First-principles data

We ran GFN1-xTB (tight binding) on MoRu<sub>11</sub> (R32) (remark: without LO-TO splitting) and found that its maximum zone-center phonon frequency (no LO-TO splitting) is 193 1/cm.
We ran non-SCC DFTB (tight binding) on BN (F-43m) (under uniaxial strain of +1.2% in the [110] direction) (remark: without LO-TO splitting) and found that its maximum zone-center phonon frequency (no LO-TO splitting) is 878 1/cm. Experimentally, unstrained BN (zinc blende, F-43m) has a highest zone-centre phonon of 1055 cm⁻¹ (UV Raman).
We ran PBE on In2S3 (Cc) (remark: without LO-TO splitting) and found that its maximum zone-center phonon frequency (no LO-TO splitting) is 340 1/cm. Experiment gives In2S3 (beta, I41/amd) a highest zone-centre phonon of 368 cm⁻¹ (300 K, Raman).
We ran PBE+D3(BJ) on Cl<sub>2</sub>NbP<sub>2</sub>Sc (Pm) (remark: without LO-TO splitting) and found that its maximum zone-center phonon frequency (no LO-TO splitting) is 402 1/cm.
When zinc-blende AlSb (under uniaxial strain of +0.8% in the [110] direction) is calculated with PET-MAD-S 1.6 (machine-learned potential) (remark: without LO-TO splitting), the maximum zone-center phonon frequency (no LO-TO splitting) is 305 1/cm. Measurements on unstrained AlSb (F-43m) find a highest zone-centre phonon of 319 cm⁻¹ (infrared reststrahlen reflectivity).
We ran PBEsol on CuKN<sub>2</sub>Ti (P-4m2) (biaxial ε<sub>∥</sub> = +0.5%, (001) plane) (remark: without LO-TO splitting) and found that its maximum zone-center phonon frequency (no LO-TO splitting) is 536 1/cm.
When ordered Hf<sub>0.25</sub>Ti<sub>0.75</sub> (P4/mmm) is calculated with PET-OMAD-S (machine-learned potential) (remark: without LO-TO splitting), the maximum zone-center phonon frequency (no LO-TO splitting) is 210 1/cm.
We ran PBEsol on wurtzite OZn (biaxial ε<sub>∥</sub> = -1.6%, (0001) plane) (remark: without LO-TO splitting) and found that its maximum zone-center phonon frequency (no LO-TO splitting) is 548 1/cm. Experimentally, OZn (P63mc) has a highest zone-centre phonon of 552 cm⁻¹ (the silent B1 mode, at 10 K, by inelastic neutron scattering, on a single crystal).
We ran EAM (force field) on Co<sub>2</sub>FeNi (I4/mmm) (remark: without LO-TO splitting) and found that its maximum zone-center phonon frequency (no LO-TO splitting) is 312 1/cm.
We ran MACE-MPA-0+D3(BJ) (machine-learned potential) on KScTi2O6 (P4/mmm) (remark: without LO-TO splitting) and found that its maximum zone-center phonon frequency (no LO-TO splitting) is 880 1/cm.
We ran PET-MAD-S 1.6 (machine-learned potential) on Mg5S4Se (R3m) (remark: without LO-TO splitting) and found that its maximum zone-center phonon frequency (no LO-TO splitting) is 408 1/cm.
When Al<sub>8</sub>As<sub>3</sub>P<sub>2</sub>Sb<sub>3</sub> (P3m1) is calculated with MACE-MPA-0 (machine-learned potential) (remark: without LO-TO splitting), the maximum zone-center phonon frequency (no LO-TO splitting) is 419 1/cm.
We ran PET-MAD-S 1.6 (machine-learned potential) on Ti3AlN (Pm-3m) (remark: without LO-TO splitting) and found that its maximum zone-center phonon frequency (no LO-TO splitting) is 655 1/cm.
We ran MACE-MPA-0 (machine-learned potential) on rutile O<sub>2</sub>Sn (P4<sub>2</sub>/mnm) (applied [001]–[100] shear of +3.6%) (remark: without LO-TO splitting) and found that its maximum zone-center phonon frequency (no LO-TO splitting) is 707 1/cm. In experiments on unstrained O2Sn (rutile, P42/mnm), the highest zone-centre phonon is 782 cm⁻¹ (single crystal, B2g).
When C<sub>2</sub>SiTi (P6<sub>3</sub>mc) (biaxial ε<sub>∥</sub> = -3%, (0001) plane) is calculated with PBEsol (remark: without LO-TO splitting), the maximum zone-center phonon frequency (no LO-TO splitting) is 817 1/cm.
When YScInN3 (P3m1) is calculated with MACE-MPA-0 (machine-learned potential) (remark: without LO-TO splitting), the maximum zone-center phonon frequency (no LO-TO splitting) is 549 1/cm.
We ran PBEsol on HfN<sub>4</sub>Si<sub>2</sub> (R3m) (remark: without LO-TO splitting) and found that its maximum zone-center phonon frequency (no LO-TO splitting) is 939 1/cm.
We ran r2SCAN on S<sub>3</sub>W (Pm-3m) ((001) in-plane biaxial strain of +4.5%, no out-of-plane cell relaxation) (remark: without LO-TO splitting) and found that its maximum zone-center phonon frequency (no LO-TO splitting) is 317 1/cm.
When C<sub>2</sub>NbV (P-6m2) ((0001) in-plane biaxial strain of -3%, no out-of-plane cell relaxation) is calculated with PET-OMat-S (machine-learned potential) (remark: without LO-TO splitting), the maximum zone-center phonon frequency (no LO-TO splitting) is 706 1/cm.
When wurtzite CdSe (applied [11-20]–[1-100] shear of +1.5%) is calculated with bond-order (force field) (remark: without LO-TO splitting), the maximum zone-center phonon frequency (no LO-TO splitting) is 229 1/cm.
When orthorhombic GeMgN<sub>2</sub> is calculated with PBE (remark: without LO-TO splitting), the maximum zone-center phonon frequency (no LO-TO splitting) is 747 1/cm.
When cubic Sn<sub>3</sub>Y (under uniaxial strain of -3.6% in the [111] direction) is calculated with optB88-vdW (remark: without LO-TO splitting), the maximum zone-center phonon frequency (no LO-TO splitting) is 145 1/cm.
When D022 Al<sub>3</sub>Nb (I4/mmm) (biaxial ε<sub>∥</sub> = +1.5%, (001) plane) is calculated with MACE-MPA-0 (machine-learned potential) (remark: without LO-TO splitting), the maximum zone-center phonon frequency (no LO-TO splitting) is 334 1/cm.
We ran MACE-MPA-0 (machine-learned potential) on Al<sub>2</sub>GaInSe<sub>6</sub> (Cm) (remark: without LO-TO splitting) and found that its maximum zone-center phonon frequency (no LO-TO splitting) is 386 1/cm.